Computed values

Task: estimate the PET-OMat-S (machine-learned potential) result for hexagonal PrH₃O₃.
Answer: volume 10 Å³/atom

Task: estimate the RPBE result for orthorhombic tridymite (SiO₂) (C222₁).
Answer: volume 15 Å³/atom
Experimentally, SiO2 (C2221) has a volume of 15.08 Å³/atom (diffraction).

Q: What does r²SCAN give for Pb2CuMgO4 (P4/mmm)?
A: The volume is 16 Å³/atom.

Task: estimate the r²SCAN result for RhPtCu3Al10 (Pm).
Answer: volume 16 Å³/atom

Q: What does PBE+D3(BJ) give for MoVS₄ (P6̄m2) (uniaxial strain ε = -1% along [11̄00])?
A: The volume is 17 Å³/atom.

Q: What does MACE-MPA-0 (machine-learned potential) give for BaMn₂As₂ (I4/mmm) (remark: not the ground state)?
A: The volume is 20 Å³/atom.

Q: What does PET-OMat-S (machine-learned potential) give for body-centered cubic Au?
A: The volume is 18 Å³/atom.
Experimentally, Au (Fm-3m) has a volume of 16.88 Å³/atom (293 K, diffraction).

Task: estimate the GFN1-xTB (tight binding) result for SnGeSi6 (P-42m) (+0.75% uniaxial strain along [110]).
Answer: volume 23 Å³/atom